DFT results

formula & space group & case & functional & remark & result & measured \\
\hline
ZrAuTl & F-43m & - & SCAN & - & magnetization M 0.0 μB per atom & - \\
LiSr$_{6}$Ca$_{4}$Cr$_{6}$O$_{26}$ & P-3, No. 147 & - & r²SCAN & - & crystal density 3.84 g/cm3; decomposition energy (negative if stable) 46 meV atom⁻¹; cohesive energy 5.35 eV/atom; D(E$_{F}$) 0.36 per eV per atom & - \\
vanadium ditelluride & P-3m1, No. 164 & - & r2SCAN+D4 & the magnetic order is undecided & largest atom-resolved magnetic moment 1.57 Bohr magnetons; saturation magnetization 0.20 T; absolute value of the spin polarization at E$_{F}$ 57 %; energy change from FM to the most stable non-FM ordering 2 meV per magnetic atom & - \\
Na3AgPd2Te4 & Cm & - & r²SCAN & - & magnetization M 0.0 μB per atom & - \\
NiSc$_{3}$O$_{6}$ & P-1, No. 2 & - & r2SCAN+U & - & enthalpy of formation -3.2 eV/atom & - \\
LaNi$_{2}$P$_{4}$ & I4/mmm, No. 139 & - & PBEsol+DMFT at 600 K with a fixed double counting, paramagnetic & - & E$_{g}$ (DMFT, paramagnetic) 0.0 eV; ratio of the DMFT effective mass to the band mass 1.13; γ$_{DMFT}$ per f.u. 4.4 mJ/(mol K²); maximum instantaneous local moment along a single axis (DMFT) 0.97 Bohr magnetons; max. long-lived local moment m$_{z}$ (DMFT, PM phase) 0.05 Bohr magnetons & - \\
Na$_{2}$Ti$_{3}$N$_{4}$ & P-3m1, No. 164 & - & r²SCAN & - & enthalpy of formation -1.4 eV/atom & - \\
Zr$_{3}$Ta$_{3}$OsSi$_{2}$ & P-62m, No. 189 & - & r²SCAN & - & enthalpy of formation -0.6 eV/atom & - \\
Fe$_{7}$CuAl$_{14}$ & P4/mmm, No. 123 & - & r²SCAN & - & magnetization M 0.0 μB per atom & - \\
LiHoCdP2 & P-3m1 & - & r²SCAN & - & crystal density 5.72 g/cm3; decomposition energy (negative if stable) 50 meV atom⁻¹ & - \\
Cu2Ru2O5 & P1 & - & r²SCAN & - & crystal density 6.78 g/cm3; cohesive energy 4.70 eV/atom; D(E$_{F}$) 0.224 per eV per atom & - \\
Sc$_{4}$CoPd$_{3}$Sb$_{4}$ & P-43m, No. 215 & - & r²SCAN & the magnetic order is undecided & largest atom-resolved magnetic moment 0.49 Bohr magnetons; saturation magnetization 0.02 T; absolute value of the spin polarization at E$_{F}$ 55 %; energy change from FM to the most stable non-FM ordering 3 meV per magnetic atom & - \\
La$_{3}$Rh$_{3}$Sb$_{4}$ & I-43d, No. 220 & - & r²SCAN & - & calculated E$_{gap}$ 0.0 eV & - \\
TiSi$_{2}$N$_{4}$ & Fd-3m, No. 227 & - & r²SCAN & - & calculated E$_{g}$^dir 3.30 eV & - \\
Re(NH$_{3}$)$_{2}$O(OH)$_{2}$ & P1, No. 1 & - & HSE06 & - & calculated E$_{gap}$ 0.9 eV & - \\
TiCoB & Pnma, No. 62 & - & the RPA on formation and cohesion (on r2SCAN's orbitals) & from hcp Ti and ferromagnetic hcp Co & compound formation energy from RPA total energies -0.62 eV/atom & - \\
Fe$_{5}$GeSi$_{4}$ & P2$_{1}$2$_{1}$2$_{1}$, No. 19 & double counting: fixed, bands: pbesol, kelvin: 600 & PBEsol+DMFT at 600 K with a fixed double counting & - & magnetic-ion share of the DMFT DOS at the gap edge where that share is smaller (0 if gapless or if a wide band sets the gap) 0.00 % & - \\
half-Heusler titanium nickel tin & - & - & r²SCAN & - & volume per atom 17 A^3/atom & volume 17.44 Å³/atom (diffraction) \\
ScTi$_{2}$VRu$_{8}$Ge$_{3}$As & P4/mmm, No. 123 & u: 5.2, double counting: fixed, bands: r2scan, kelvin: 600 & r2SCAN+DMFT at 600 K with U = 5.2 eV and a fixed double counting, paramagnetic & - & E$_{g}$ (DMFT, paramagnetic) 0.0 eV; max. long-lived local moment m$_{z}$ (DMFT, PM phase) 0.98 Bohr magnetons; maximum instantaneous local moment along a single axis (DMFT) 1.93 Bohr magnetons & - \\
MgPd$_{6}$Ga$_{8}$ & R-3, No. 148 & - & PBEsol+DMFT at 600 K with a fixed double counting & - & magnetic-ion share of the DMFT DOS at the gap edge where that share is smaller (0 if gapless or if a wide band sets the gap) 0.00 % & - \\
BaPt$_{2}$O$_{5}$ & P-3m1, No. 164 & - & r²SCAN & - & enthalpy of formation -1.3 eV/atom & - \\
Zn$_{5}$N$_{3}$ & C2/m, No. 12 & - & r²SCAN & - & magnetization M 0.0 μB per atom & - \\
TiO(OH) & Pnma, No. 62 & - & r2SCAN+U & - & enthalpy of formation -2.4 eV/atom & - \\
YMg$_{2}$Pt & Cmcm, No. 63 & - & revTPSS & - & volume per atom 22 A^3/atom & - \\
BaLaTc$_{2}$O$_{5}$N & P4/mmm, No. 123 & - & HSE06 & - & magnetization M 0.0 μB per atom & - \\
Ti$_{2}$CO$_{2}$ & P2$_{1}$/m, No. 11 & - & r2SCAN+rVV10 & - & crystal density 4.43 g/cm3; decomposition energy (negative if stable) 100 meV atom⁻¹; cohesive energy 7.00 eV/atom; D(E$_{F}$) 0.06 per eV per atom & - \\
beryllium tungstate & I4$_{1}$/amd, No. 141 & - & HSE06 & - & calculated E$_{g}$^dir 3.79 eV & - \\
Y$_{4}$O$_{5}$ & P-3m1, No. 164 & - & r²SCAN & - & crystal density 5.30 g/cm3; decomposition energy (negative if stable) 55 meV atom⁻¹; cohesive energy 6.94 eV/atom; D(E$_{F}$) 0.05 per eV per atom & - \\
SrAg$_{2}$Se$_{2}$ & I4$_{1}$/amd, No. 141 & - & r²SCAN & - & bulk modulus B$_{0}$ 37 GPa & - \\
La$_{3}$As$_{4}$ & P-1, No. 2 & - & r2SCAN+rVV10 & - & volume per atom 29 A^3/atom & - \\
CNF$_{5}$ & P1, No. 1 & - & r2SCAN+D4 & - & crystal density 2.25 g/cm3; decomposition energy (negative if stable) 372 meV atom⁻¹ & - \\
YAg$_{2}$ScO$_{4}$ & R-3m, No. 166 & - & r²SCAN & - & calculated E$_{g}$^dir 2.14 eV & - \\